Computed values

formula	space group	experiment	theory	result
Zr3BBi	Cmcm, orthorhombic	-	DFT (r2SCAN)	states at Fermi level with spin-orbit coupling 0.49 per eV per atom
Ta4NbRu	P4/mmm, tetragonal	-	DFT (r2SCAN)	unscreened plasma energy of free electrons 6.02 eV; least unscreened plasma energy over polarisations 4.10 eV; lowest plasmon 22.44 eV; plasmonic quality −ε1/ε2 at 633 nm 0.21; sunlight absorbed by an opaque piece 35 %; daylight through a 10 nm film 19 %
Nb4V2In3C3	C2/c, monoclinic	-	DFT (r2SCAN)	formation energy -0.47 eV/atom
CaMgSc4S8	R3m, rhombohedral	-	DFT (r2SCAN)	hole mass (in the ab plane) 3.3 m_e; hole mass (along c) 8.2 m_e
Y6CrSi2S14	P1	-	DFT (r2SCAN)	elastic constant (C11) 84.0 GPa; elastic constant (C12) 58.8 GPa; elastic constant (C13) 57.4 GPa; elastic constant (C22) 125 GPa; elastic constant (C23) 43.4 GPa; elastic constant (C33) 122 GPa
Ti4TaC4	I4/m	-	DFT (r2SCAN)	electrons per atom (filled shells, Ti 3d) 2.8; band centre from the Fermi level (filled shells, Ti 3d) -2.93 eV; electrons per atom (filled shells, Ta 5d) 3.8; electrons per atom (filled shells, C 2p) 3.4; band centre from the Fermi level (filled shells, C 2p) -3.52 eV
Mg8NiIn5	I-4	-	DFT (r2SCAN)	electrons per atom (filled shells, Ni 3d) 9.2; band centre from the Fermi level (filled shells, Ni 3d) -1.62 eV; electrons per atom (filled shells, In 5s) 1.6; band centre from the Fermi level (filled shells, In 5s) -5.30 eV; electrons per atom (filled shells, In 5p) 2.8; band centre from the Fermi level (filled shells, In 5p) -2.59 eV
Ba2InSn3	Cm	-	DFT (r2SCAN)	reflectance (450 nm) 47 %; reflectance (550 nm) 45 %; reflectance (633 nm) 42 %; reflectance (650 nm) 43 %
AgSeO3	C2/m, monoclinic	-	r2SCAN+rVV10	net magnetic moment 0.00 μB/atom
CuPtAsSe2	Cmc21, orthorhombic	-	DFT (r2SCAN)	mean Bader charge (Cu) 0.43 e; mean Bader charge (Pt) -0.09 e; mean Bader charge (As) 0.40 e; mean Bader charge (Se) -0.37 e
LaCuON	P4/nmm, tetragonal	-	DFT (r2SCAN)	volume 14.4 Å³/atom
Hf7ZrO16	P-1	-	DFT (r2SCAN)	hydrostatic bulk modulus 192 GPa
SrCuF5	C2/c	-	DFT (r2SCAN)	mean Bader basin volume (Sr) 16.8 Å³; mean Bader basin volume (Cu) 7.1 Å³; mean Bader basin volume (F) 16.2 Å³
BiPaSi2O8	I-4m2, tetragonal	-	DFT (r2SCAN)	field gradient Vzz (Bi) -0.99 ×10²¹ V/m²; field gradient's asymmetry (Bi) 0.00; quadrupole coupling size (Bi) 10.1 MHz; highest NQR line (Bi) 1.68 MHz; field gradient Vzz (Pa) -21.7 ×10²¹ V/m²; field gradient's asymmetry (Pa) 0.00
C19H18O3	P-1, triclinic	-	r2SCAN+rVV10	energy above hull 230 meV/atom; cohesive energy 5.03 eV/atom; density 1.35 g/cm³
BaZnFeF7	P21/c	volume 13.37 Å³/atom (293 K, diffraction)	r2SCAN+U	volume 13.2 Å³/atom
Bi3Se2S2	C2/m, monoclinic	-	r2SCAN+rVV10	electrons per atom (filled shells, Bi 6s) 2.0; band centre from the Fermi level (filled shells, Bi 6s) -11.45 eV; electrons per atom (filled shells, Bi 6p) 2.3; electrons per atom (filled shells, Se 4p) 4.6; band centre from the Fermi level (filled shells, Se 4p) -3.51 eV; electrons per atom (filled shells, S 3p) 4.6
Ba7Te5Se	Cmcm, orthorhombic	-	r2SCAN+rVV10	states at Fermi level with spin-orbit coupling 0.30 per eV per atom
YH2Cl	R-3m, rhombohedral	-	r2SCAN+rVV10	electrons per atom (filled shells, Y 4d) 1.9; band centre from the valence band top (filled shells, Y 4d) -4.16 eV; electrons per atom (filled shells, H 1s) 1.2; band centre from the valence band top (filled shells, H 1s) -4.07 eV; electrons per atom (filled shells, Cl 3p) 5.4; band centre from the valence band top (filled shells, Cl 3p) -4.29 eV
C4H16N2O8S2Zn	C2/m, monoclinic	-	r2SCAN+rVV10	shear modulus 6.5 GPa; Young's modulus 17.6 GPa; Poisson ratio 0.36; density 1.93 g/cm³; hydrostatic bulk modulus 19.8 GPa; universal anisotropy index 6.4
SrNi2SnSb	P4/nmm, tetragonal	-	DFT (r2SCAN)	density 7.23 g/cm³
mullite-type Bi2Al4O9	-	density 6220 kg/m³, bulk modulus 122 GPa (synchrotron powder XRD in diamond anvil cell)	DFT (r2SCAN)	shear modulus 78.7 GPa; Young's modulus 195 GPa; Poisson ratio 0.24; density 6.21 g/cm³; hydrostatic bulk modulus 122 GPa; universal anisotropy index 0.31
YAsOSe2	P4/nmm, tetragonal	-	r2SCAN+rVV10	formation energy -1.76 eV/atom
ScMgGe	Pnma, orthorhombic	-	DFT (r2SCAN)	mean Bader charge (Sc) 1.43 e; mean Bader charge (Mg) 1.49 e; mean Bader charge (Ge) -2.91 e
TaMn2Al5	I4/mmm, tetragonal	-	DFT (r2SCAN)	interband ε2 (0.5 eV) 41; interband ε2 (0.75 eV) 37; interband ε2 (1 eV) 32; interband ε2 (1.25 eV) 30; interband ε2 (1.5 eV) 28; interband ε2 (2 eV) 24
Y2FeAl4Ge2	I4/mmm	-	DFT (r2SCAN)	bulk modulus 92 GPa
Hf3FeNi2	Cmmm, orthorhombic	-	DFT (r2SCAN)	nearest neighbours (Hf–Fe) 2.73 Å; nearest neighbours (Hf–Ni) 2.73 Å
PbScPuO6	P-31c, trigonal	-	DFT (r2SCAN)	distance to the next valence band of its spin 0.00 eV
Th2BeC2	I4/mmm, tetragonal	-	DFT (r2SCAN)	permittivity at 633 nm (ε1) -1.5; permittivity at 633 nm (ε2) 9.9
Ce2NBr3	I41/a, tetragonal	-	hybrid DFT (HSE06)	sizes of the largest moments within atomic spheres (Ce) 0.94 μB
Rb2HfMoN4	I-4, tetragonal	-	DFT (r2SCAN)	distance to the next valence band 0.00 eV
CeMnCl6	C2/m, monoclinic	-	r2SCAN+U+rVV10	magnetisation 0.27 T